## monoclinic La₂Rh₂Zn [C2/c, monoclinic], (001)-oriented surface, 3.8 Å film
DFT-HSE06 results
calculated band gap: 0.00 eV

## tetragonal CoPtNi₂ [P4mm, tetragonal], (110)-oriented surface, 3.7 Å film
DFT-HSE06 results
calculated band gap: 0.00 eV

## hexagonal CaPtSn [P-62m, hexagonal], (10-10)-oriented surface, 19.1 Å film
HSE12s results
calculated band gap: 0.00 eV

## triclinic LaSeO₃F [P-1, triclinic]
DFT-HSE06 results
calculated band gap: 5.85 eV

## rhombohedral Pb₃Sn₂Se₅ [R-3m, rhombohedral]
DFT-HSE06 results
calculated band gap: 0.33 eV

## tetragonal VMoTaO₆ [P-42₁m, tetragonal], (100)-oriented surface, 9.5 Å film
DFT-PBEsol results
calculated band gap: 0.00 eV

## trigonal MgLaPd₂Ge₂ [P-3m1, trigonal]
r²SCAN+SOC results
calculated band gap: 0.00 eV

## tetragonal V₄FeGe₃ [I4/mcm, tetragonal], (100)-oriented surface, 9.4 Å film
BEEF-vdW results
remark: doubtful
calculated band gap: 0.00 eV

## monoclinic Si [P2₁/m, monoclinic], (010)-oriented surface, 3.8 Å film, hydrogen-capped
DFT-HSE06 results
calculated band gap: 3.74 eV
observed: bulk Si (diamond structure, Fd-3m): band gap = 1.12 eV

## orthorhombic ZrFeNi₂Pd₂ [Imm2, orthorhombic]
LAK results
calculated band gap: 0.00 eV

## orthorhombic CsRbMgMnF₆ [Pmmm, orthorhombic]
PBEsol+SOC results
calculated band gap: 2.10 eV

## hexagonal Y₂MnGa₃ [P6₃/mmc, hexagonal], (10-10)-oriented surface, 9.5 Å film
DFT-HSE06 results
calculated band gap: 0.00 eV

## SrRuNiO6 [P312]
DFT-r2SCAN results
calculated band gap: 0.00 eV

## AlGaIn6N6As2 [Cm]
DFT (LDA) results
calculated band gap: 0.00 eV

## hexagonal InSn [P-6m2, hexagonal], (11-20)-oriented surface, 9.7 Å film
DFT-PBEsol results
calculated band gap: 0.00 eV
observed: bulk InSn (phase not stated): band gap = 0 eV (a metal, no gap)

## RuAl₈, (100) surface slab, about 13 Å thick ({110} on the underlying cubic axes)
DFT-HSE06 results
calculated band gap: 0.00 eV

## orthorhombic ZnTiN₂ [Pna2₁, orthorhombic], (010)-oriented surface, 13.0 Å film
DFT-HSE06 results
calculated band gap: 2.97 eV

## monoclinic AgBO₂ [C2/c, monoclinic]
DD-r²SCANH results
calculated band gap: 4.30 eV

## RbCu2I3 [Pnma], (100) surface, 13.9 Å film
HSE12s results
calculated band gap: 3.74 eV

## cubic W₄Ir₃RhNi₁₆ [P-43m, cubic]
SG4 results
calculated band gap: 0.00 eV

## tetragonal CrGeO₄ [I4₁md, tetragonal]
DFT (LDA) results
calculated band gap: 0.00 eV

## monoclinic TaSnPtS₆ [Cm, monoclinic], atomically thin sheet, 1 layer
rVV10 results
calculated band gap: 0.00 eV

## rhombohedral SrAg₂Zn [R3m, rhombohedral]
DFT (LDA) results
calculated band gap: 0.00 eV

## Mg2HfZn3, (101) film, about 12 Å thick ({310} on the underlying cubic axes), with In for the outermost Mg
optB88-vdW results
calculated band gap: 0.00 eV

## monoclinic CsLiPbSe₂ [C2/m, monoclinic], (001)-oriented surface, 9.8 Å film
DFT (LDA) results
calculated band gap: 1.41 eV

## orthorhombic Pt₃Cu₂In [Cmmm, orthorhombic], (010)-oriented surface, 6.0 Å film
DFT-HSE06 results
calculated band gap: 0.00 eV

## monoclinic ordered AgBr₀.₅Cl₁.₅ [Pm, monoclinic], atomically thin sheet, 2 layers
r²SCAN+D3(BJ) results
calculated band gap: 0.00 eV

## monoclinic Nb₃Rh₇ [C2/m, monoclinic]
HSE12s results
calculated band gap: 0.00 eV

## PtInF6 [C2/m], sheet, 1 layer
rVV10 results
calculated band gap: 0.00 eV

## rhombohedral MgRh₂Bi₄ [R-3m, rhombohedral], (10-11)-oriented surface, 7.7 Å film
DFT-HSE06 results
calculated band gap: 0.00 eV

## SrCu2As2 [P4/nmm]
HSE12s results
calculated band gap: 0.00 eV
observed: SrCu2As2 (I4/mmm): band gap = 0 eV (metallic, no gap)

## Co4PdAl5 [P4/mmm], (110) surface, 7.9 Å film
WC results
calculated band gap: 0.00 eV